Computed values

[GLLB-SC] orthorhombic CsRbSiBrI5 (Imm2): mean electron effective mass = 0.36 m_e
[DFT (PBEsol)] orthorhombic BaPbHf2O6 (Pmm2): lowest optical phonon at the zone centre (negative if imaginary) = 34.65 cm⁻¹, mean electronic relative permittivity = 5.330, long-wavelength refractive index (mean over directions) = 2.309
[AM05] tetragonal lanthanum copper oxyselenide (P4/nmm), (110) plane strained biaxially by -1.5%: hole mass (harmonic mean over directions) = 0.597 m_e, energy relative to the unstrained cell = 3.409 meV/atom, mean in-plane stress, positive in tension = -2.140 GPa; vs expt.: LaCuOSe (P4/nmm): hole mass = 1.6 m_e (film, 1.7e+21 carriers per cm³, Mg-doped, degenerate, Drude analysis with Hall data, free-carrier absorption)
[DFT (PBE)] Sr3CdF8 (Pm-3m): lowest optical phonon at the zone centre (negative if imaginary) = -70.87 cm⁻¹, mean electronic relative permittivity = 2.357, long-wavelength refractive index (mean over directions) = 1.535, birefringence (extraordinary less ordinary index) = 0.000
[DFT (r2SCAN)] monoclinic WTiCN (P2/m): mean distance from the Ti site to its first shell of neighbours = 2.155 Å
[rev-vdW-DF2] hexagonal WMoSe4 (P-6m2): shear modulus (Hill average) = 36.40 GPa, Young's modulus (Hill average) = 87.87 GPa, elastic constant C11 = 184.0 GPa, elastic constant C12 = 39.92 GPa, elastic constant C13 = 11.68 GPa
[DFT (LDA)] MoCrO5S (Pm), -1% biaxial strain in the (001) plane (remark: doubtful: it relaxed to a cell whose proportions differ from the given one's by over 8%): energy relative to the unstrained cell = 1.482 meV/atom, mean in-plane stress, positive in tension = -1.575 GPa
[DFT (r2SCAN)] t-zirconium dioxide: calculated band gap = 4.58 eV; vs expt.: band gap = 5.8 eV (tetragonal)
[LAK] Na2MoO4 (Fd-3m), +0.5% uniaxial strain along [001] (remark: doubtful): mean electron effective mass = 4.78 m_e
[PBE+D4] rhombohedral AlB5N6 (R32), under uniaxial strain of +1.6% in the [11-20] direction: hole mass (harmonic mean over directions) = 1.009 m_e
[GFN1-xTB (tight binding)] orthorhombic Si3CGe2 (Imm2), +2% [010] uniaxial strain, lateral dimensions fixed: density of states within about 0.2 eV of the Fermi level = 0.053 states/eV per atom, energy relative to the unstrained cell = 4.319 meV/atom, uniaxial stress, positive in tension = 3.726 GPa
[DFT (PBE)] trigonal YIn2N3 (P-3m1), keeping the YSc2N3 lattice: lowest optical phonon at the zone centre (negative if imaginary) = 108.4 cm⁻¹
[MACE-MPA-0 (machine-learned potential)] trigonal CaGeCO (P3m1): lowest optical phonon at the zone centre (negative if imaginary) = -53.18 cm⁻¹
[DFT (PBEsol)] zinc oxide (remark: without LO-TO splitting): highest zone-center phonon frequency = 532 cm-1; vs expt.: highest zone-centre phonon = 551.7 cm⁻¹ (single crystal, 10 K, inelastic neutron scattering)
[DFT (LDA)] AsSbSTe2, two-dimensional structure, biaxial in-plane strain ε = +3.2% (remark: doubtful): electron affinity = 5.45 eV
[SCAN] tetragonal CdSc2S4 (I-4): volume = 26.5 Å³/atom
[DFT (r2SCAN)] tetragonal Na5ClBr4 (I4/mmm): mean electron effective mass = 0.35 m_e
[PBE+D3(BJ)] rhombohedral vanadium(III) chloride (R-3), under 4 GPa pressure: net magnetic moment = 0.50 μB/atom
[optB88-vdW] hexagonal molybdenum ditelluride, (0001) plane strained biaxially by -0.75% (remark: doubtful): hole mass (harmonic mean over directions) = 1.426 m_e
[PBE+U] orthorhombic SiGeO4 (Pmn21): mean electron effective mass = 0.34 m_e
[DFT (PBEsol)] orthorhombic GeSi7 (Pmm2): lattice constant a = 3.865 Å, lattice constant b = 7.729 Å, lattice constant c = 5.448 Å, density = 2.747 g/cm³, mean distance to the nearest neighbour = 2.356 Å, shortest distance from Si to its first shell of neighbours = 2.349 Å
[DFT (PBE)] rhombohedral lanthanum ferrite: volume = 11.8 Å³/atom; vs expt.: LaFeO3 (Pnma): volume = 12.14 Å³/atom (275 K, diffraction)
[PBE+D4] rock-salt aluminum nitride, (111) plane strained biaxially by +1.6%: calculated smallest direct gap = 5.213 eV; vs expt.: AlN (F-43m): smallest direct gap = 5.93 eV (film, spectroscopic ellipsometry)
[PBE+U] rhombohedral Gd2HfCu9 (R-3m): largest spin moment on one atom = 6.930 μB